With HSE06, we obtain for monoclinic V2Mo2O11 (C2/m) a calculated bandgap energy of 1.79 eV.

Calculations on diaspore (AlO(OH)) with r²SCAN+rVV10 yield an average volume per atom of 7.3 Å^3/atom. As measured, it has a volume of 7.38 Å³/atom (diffraction).